Within MS-B86bl, cubic NbRuAs (F4̄3m, #216) is found to have an average volume per atom of 17 Å^3/atom.
hexagonal Nb₂BSb (P6₃/mmc, #194) was studied in HISS, where its average volume per atom equals 16 Å^3/atom.
Within r²SCAN, 2H-YCuO₂ (P6₃/mmc, #194) (at 2.5 GPa) is found to have a unit-cell parameter a of 3.502 angstrom, a cell length c of 11.33 angstrom, a theoretical density of 5.089 g/cm3, a mean nearest-neighbour distance of 1.923 angstrom, a min. O–1NN distance of 1.808 angstrom and a distance from oxygen to the furthest atom in its first coordination sphere of 1.808 angstrom. In experiments on YCuO2 (P63/mmc) at ambient pressure, a = 3.522, c = 11.42 Å (powder).
Within N12, SrAg2Se2 (I4/mmm) is found to have an average volume per atom of 23 Å^3/atom.
Within r²SCAN, tetragonal NbTiSi (I4/mmm, #139) is found to have a lowest q = 0 optical phonon frequency ν_opt (minus sign if imaginary) of 133.7 1/cm.
rhombohedral Ir₃Au (R3̄m, #166) (+2% biaxial strain in the (0001) plane, other dimensions held) was studied in TASK, where its density of states within about 0.2 eV of the Fermi energy equals 0.888 states/eV per atom and its mean carrier speed at the Fermi energy equals 5.475 10⁵ m/s.
tetragonal Ga₄CO₄ (I4̄, #82) was studied in r2SCAN+D3(BJ)-ATM, where its calculated Eg equals 2.6 eV.
cubic PdSn₂ (Fm3̄m, #225) was studied in PBEsol, where its average volume per atom equals 22 Å^3/atom. In the lab, PdSn2 (I41/acd) shows a volume of 21.37 Å³/atom (diffraction).
Within HSE06, monoclinic Pt₂Te₂SeS (Pm, #6) (remark: doubtful: it includes the strain energy of another functional's geometry) is found to have a ΔEf of -0.4 eV/atom.
Within HSE06, rhombohedral InSnTe (R3̄m, #166) is found to have a calculated lowest direct band-gap energy E_dir of 0.332 eV and a directionally averaged hole effective mass (harmonic mean) of 0.077 m_e.
orthorhombic Ta₂TiCN₂ (Ama2, #40) was studied in SevenNet-l3i5 (machine-learned potential), where its ΔEf equals -0.9 eV/atom.
trigonal HfTiNS (P3̄m1, #164) was studied in PBEsol+DMFT, where its long-time d-shell moment in the paramagnet (maximum over sites) equals 0.105 Bohr magnetons, its largest instantaneous d-shell magnetic moment equals 1.533 Bohr magnetons and its ratio of the quasiparticle effective mass to the band mass equals 1.122.
Within PBEsol, rhombohedral LiRhF₆ (R3̄, #148) is found to have a density of states within about 0.2 eV of the Fermi energy of 0.767 states/eV per atom, an electron spin polarization in an energy window around EF of -99.93 % and a largest atomic spin magnetic moment of 1.014 Bohr magnetons.
monoclinic Sn₅SiP₆ (Cm, #8) was studied in PBEsol, where its density of states within about 0.4 eV of the Fermi energy equals 0.112 states/eV per atom.
cubic Cs₂SrCdCl₆ (Fm3̄m, #225) was studied in DD-RSH-CAM, where its calculated lowest direct band-gap energy E_dir equals 7.485 eV.
Within HSE06, MgSnO3 (R32) is found to have an average volume per atom of 11 Å^3/atom.
Within HSE06, hexagonal SiGe (P6̄m2, #187) (remark: doubtful: it includes the strain energy of another functional's geometry) is found to have a ΔE relative to the ZB phase of 10.79 meV atom⁻¹.
rhombohedral Mg₄STe₃ (R3m, #160) was studied in HSE06, where its calculated lowest direct band-gap energy E_dir equals 2.663 eV.
CsAlTe2 (C2/c) was studied in PBEsol, where its calculated Eg equals 2.0 eV.
Within PBEsol, tetragonal CaAg₂Cu₄ (I4/mmm, #139) is found to have an average volume per atom of 16 Å^3/atom.
Within PET-MAD-S 1.6 (machine-learned potential), tetragonal HfSiO₄ (I4₁/amd, #141) (-1% biaxial strain in the (100) plane) is found to have an average κL at room temperature of 21.98 W/mK, a κ_lat ⊥ c at room temperature of 20.63 W/mK, a c-axis κ_lat at room temperature of 24.66 W/mK and an average κL at room temperature (isotopically pure) of 22.15 W/mK. Experimentally, unstrained HfSiO4 (I41/amd) has a thermal conductivity of 13.3 W/(m K) (polycrystal, 97.6% dense, 303 K, laser flash and hot disk) and a thermal conductivity of 11 W/(m K) (polycrystal, 295 K).
Within SG4, tetragonal CsKS (P4₂/mmc, #131) is found to have a compression modulus of 16 GPa.
tetragonal Y₃LuZn₂In₂ (I4mm, #107) was studied in SevenNet-l3i5 (machine-learned potential) (remark: doubtful: it relaxed to a cell whose proportions differ from the given one's by over 8%), where its compression modulus equals 60 GPa.
Within r²SCAN, cubic AgCoP (F4̄3m, #216) is found to have a lowest q = 0 optical phonon frequency ν_opt (minus sign if imaginary) of 160.4 1/cm.
Within r²SCAN, monoclinic KInS (P2₁/m, #11) (+3% biaxial strain in the (001) plane, other dimensions held) is found to have a lowest q = 0 optical phonon frequency ν_opt (minus sign if imaginary) of 47.10 1/cm, an average ε∞ of 5.484 and a n_avg (long-wavelength limit, mean over directions) of 2.342.
orthorhombic Ti₃N₄ (Pnma, #62) was studied in HSE06, where its calculated Eg equals 1.0 eV. As measured, Ti3N4 (phase not stated) has an optical gap of 0.93 eV.
tetragonal SrCaS₂ (P4/mmm, #123) (+3% biaxial strain in the (001) plane, other dimensions held) was studied in PET-MAD-S 1.6 (machine-learned potential), where its elastic strain energy equals 18.94 meV atom⁻¹ and its average in-plane stress (tensile positive) equals 3.664 GPa.
orthorhombic In₂Al₂NSb₃ (Pmm2, #25) was studied in PET-OMat-S (machine-learned potential), where its θD from the mean sound velocity equals 206.6 K.
Within PBEsol, tetragonal Ga₄AlN₅ (I4̄m2, #119) is found to have an average volume per atom of 11 Å^3/atom.
Ti2Ru3P2 (R3m) was studied in DD-PBE0, where its calculated lowest direct band-gap energy E_dir equals 1.083 eV.
hexagonal SrCuBi (P6̄m2, #187) was studied in PBEsol, where its density of states within about 0.2 eV of the Fermi energy equals 0.279 states/eV per atom, its mean carrier speed at the Fermi energy equals 3.877 10⁵ m/s, its modulus of rigidity (Hill average) equals 26.86 GPa, its E_VRH equals 67.75 GPa, its elastic stiffness c11 equals 104.6 GPa and its elastic stiffness c12 equals 46.74 GPa.
orthorhombic AlNbO₄ (Cmmm, #65) (+1.5% uniaxial strain along [100]) was studied in PBEsol, where its average volume per atom equals 10 Å^3/atom.